First-principles data

At the rVV10 level, layered lithium cobaltate (space group No. 166) shows a lattice constant a of 2.867 Å and a c lattice constant of 13.999 Å. Experimentally, it has a = 2.817, c = 14.059 Å (powder). According to revPBE+D3, Ba6BiB3S12 (space group No. 14) has a lattice constant a of 12.824 Å, a b lattice parameter of 21.001 Å, a c lattice constant of 8.248 Å and an interaxial angle β of 101.34 °. At the r2SCAN0 level, Na3MoO4Cl (space group P4/nmm) shows a lattice constant a of 7.418 Å and a c lattice constant of 5.288 Å. When Na3MoO4Cl (P4/nmm) is measured, a = 7.494, c = 5.341 Å (296 K, diffraction). At the r2SCAN+U level, cubic perovskite rubidium cobalt trifluoride shows a lattice constant a of 4.123 Å. Experiment gives RbCoF3 (Pm-3m) a = 4.116 Å (perovskite). At the BLYP level, B1 lithium fluoride shows a lattice constant a of 4.083 Å. In experiments on it, a = 4.025 Å (rock salt). At the revTPSS level, zinc indium telluride (space group No. 82) shows a lattice constant a of 6.175 Å and a c lattice constant of 12.404 Å. As measured, ZnIn2Te4 (I-4) has a = 6.12 Å (x-ray diffraction). At the r2SCAN+D4 level, C15 LuRh2 (space group Fd-3m) shows a lattice constant a of 7.393 Å. When LuRh2 (Fd-3m) is measured, a = 7.412 Å (C15 Cu2Mg type). At the RPBE level, EuRu4Sb12 (space group No. 204) shows a lattice constant a of 9.463 Å. In experiments on it, a = 9.282 Å (filled skutterudite). According to AM05, Mo2C (space group Pbcn) has a lattice constant a of 4.699 Å, a b lattice parameter of 5.998 Å and a c lattice constant of 5.168 Å. Measurements on Mo2C (Pbcn) find a = 4.737, b = 6.032, c = 5.202 Å (powder XRD, on the paper's own axes). At the optB86b-vdW level, B20 chromium monosilicide shows a lattice constant a of 4.578 Å. As measured, CrSi (P213) has a = 4.61 Å (ε cP8). According to PBE+D3, Cs2TlAgBr6 (space group Fm-3m) has a lattice constant a of 11.135 Å. Measurements on Cs2TlAgBr6 (Fm-3m) find a = 11.08 Å. According to LAK, A15 Ti3Ir (space group Pm-3n) has a lattice constant a of 5.058 Å. Experimentally, it has a = 5.008 Å (polycrystal, 295 K, powder XRD). According to HSE06+D3, alpha-gallium(III) arsenate has a lattice constant a of 4.970 Å and a c lattice constant of 11.389 Å. Experiment gives it a = 5 Å (low quartz type). According to HSE06+D3, HoNiSb (space group F-43m) has a lattice constant a of 6.176 Å. When HoNiSb (F-43m) is measured, a = 6.29 Å (diffraction). According to r2SCANh, disodium molybdate (space group No. 227) has a lattice constant a of 9.049 Å. As measured, Na2MoO4 (Fd-3m) has a = 9.108 Å (spinel, 298 K). At the B3LYP level, beta-lithium aluminide shows a lattice constant a of 6.366 Å. In experiments on it, a = 6.376 Å.